crystal & space group & system & theory & remark & result & experimental value \\
\hline
As1 Te2 Tl1 & No. 160 & neutral copper interstitial defect (Cu$_{i}$), 28-atom cell, from the pure elements & WC & doubtful: it includes the strain energy of another functional's geometry & defect formation energy 0.39 eV & - \\
Cl4 K1 O1 Ru1 & No. 12 & - & LDA & - & density of states within about 0.4 eV of the Fermi level 0.744 states/eV per atom; largest spin moment on one atom 0.000 μB & - \\
Nb1 Ta1 Zn2 & No. 99 & - & HSE03 & - & computed band gap 0.00 eV & - \\
lithium stannate(1 0 0) surface & No. 36 & 5.0 Å film & r2SCAN+rVV10 & - & ionization potential 6.54 eV & - \\
Hg2 O1 Rb4(1 1 0) surface & No. 12 & 4.1 Å film & r²SCAN & - & density of states within about 0.2 eV of the Fermi level 0.661 states/eV per atom & - \\
Bi2 Ga1(1 0 0) surface & No. 139 & 9.3 Å film & HSE12s & - & work function 4.18 eV & - \\
Nb2 Pd1(1 0 0) surface & No. 69 & 5.4 Å film & HSE06 & - & computed band gap 0.00 eV & - \\
Cl6 Cs2 Th1 & No. 225 & - & HSE06 & - & volume 37.3 Å³ per atom & Cl6 Cs2 Th1 (P-3m1): volume = 33.68 Å³/atom (diffraction) \\
Ba6 Rh1 Sb2 & No. 157 & neutral hydrogen interstitial defect (H$_{i}$), 27-atom cell & GGA-PBEsol & - & largest shift of a host atom 0.268 Å & - \\
Cr3 O8 Zn2(1 0 0) surface & No. 12 & 14.2 Å film & HSE06 & doubtful & electron affinity 5.36 eV & - \\
Cl3 I1 K4 & No. 221 & - & GGA-PBEsol & - & longitudinal speed of sound in a polycrystal 3.393 km/s; transverse speed of sound in a polycrystal 1.892 km/s; elastic Debye temperature 193.0 K & - \\
Ge6 Nb2 V1 & No. 21 & - & r²SCAN & - & computed band gap 0.00 eV & - \\
LaSnSe & I4/mmm & neutral Se interstitial, 30-atom cell, from the pure elements & HSE06 & doubtful: it includes the strain energy of another functional's geometry & defect formation energy -0.65 eV & - \\
Ag12 Ga3 Sn1 & No. 123 & lead substitutional on gallium (Pb$_{Ga}$) (site 2 of 2), 1 in 6 & HSE06 & doubtful: it relaxed to a cell whose proportions differ from the given one's by over 8% & substitution energy 0.36 eV & - \\
Au1 Cu2 Hf3 Zn3 & No. 157 & tantalum substitutional on hafnium (Ta$_{Hf}$), 1 in 9 & r²SCAN & - & lattice constant a 6.995 Å; lattice constant c 3.444 Å; mean distance from the doped site to its 11 nearest neighbours 2.799 Å; change in volume per atom -1.056 % & - \\
L10 manganese aluminum & - & iron substitutional on aluminum (Fe$_{Al}$), 1 in 16 & GGA-PBEsol & - & substitution energy 0.67 eV & - \\
P2 S15 Se13 Sn12 Ti3 & No. 8 & close pair & r2SCAN+D3(BJ) & - & shortest distance between the two P atoms 3.793 Å & - \\
Hf3 S1 Se7 Sn1 & No. 156 & - & HSE06+D3(BJ) & - & computed widest gap near the Fermi level 1.121 eV; computed gap between filled and empty levels 1.121 eV & - \\
Ba1 Ca3 Pd1 & No. 107 & gold substitutional on palladium (Au$_{Pd}$), 1 in 5 & HSE06 & - & computed gap between filled and empty levels 0.000 eV & - \\
Cu8 Mg1 Y3 & No. 8 & neutral copper vacancy (V$_{Cu}$) (site 4 of 4), 36-atom cell & r²SCAN & - & mean outward shift of the defect site's first shell of neighbours 0.009 Å; largest shift of a host atom 0.225 Å & - \\
As1 P1 V1 W1 & No. 31 & - & PET-OMAD-S (machine-learned potential) & - & volume 14.5 Å³ per atom & - \\
WMo4Si3 & I4/mcm & (101) surface, 10.9 Å film & r²SCAN & - & density of states within about 0.2 eV of the Fermi level 0.695 states/eV per atom & - \\
Al1 In2 Mg1 Sr1 & No. 119 & cadmium substitutional on magnesium (Cd$_{Mg}$), 1 in 5 & r²SCAN & - & density of states within about 0.4 eV of the Fermi level 0.242 states/eV per atom & - \\
Ca3 Cu1 Pd1 & - & (010) thin film, about 8 Å thick (on the ordered crystal's own axes), with La for the outermost Ca & HSE03 & - & computed band gap 0.00 eV & - \\
I2 Mg2 Se1 & No. 164 & nanosheet, 1 layer & PBEsol+D3(BJ) & - & electron affinity 3.64 eV & - \\
orthorhombic BeSiN2 & Pna21 & (100) surface, 7.5 Å film & WC & - & ionization potential 5.61 eV & - \\
CaLaSe2 & I41/amd & (001) surface, 17.8 Å film & r2SCAN+SOC & doubtful: the k-mesh, or the interpolation on it, may be too coarse & density of states within about 0.2 eV of the Fermi level 0.340 states/eV per atom & - \\
InSbSe & Pm & - & GAM & doubtful & mean electronic relative permittivity 7.952; long-wavelength refractive index (mean over directions) 2.820 & - \\
La3 Ni1 Pt2 Sn3(10$\bar{1}$0) surface & No. 189 & 13.1 Å film & r2SCAN+rVV10 & - & work function 2.85 eV & - \\
Co4 Cr3 Ge4 Mn5 & No. 215 & - & GGA-PBEsol & doubtful & density 8.645 g/cm³; mean distance to the nearest neighbour 2.453 Å; lattice constant a 5.686 Å; mean distance from Cr to its 8 nearest neighbours 2.464 Å; mean distance from Mn to its 8 nearest neighbours 2.461 Å & - \\
Al2 Br3 P3 Si2 & No. 157 & nanosheet, 4 layers & sX-LDA & - & computed smallest direct gap 2.403 eV & - \\
Al1 Cu2 Ga1 O4 & No. 51 & neutral gallium vacancy (V$_{Ga}$), 32-atom cell & r²SCAN & - & mean outward shift of the defect site's first shell of neighbours 0.111 Å; largest shift of a host atom 0.116 Å & - \\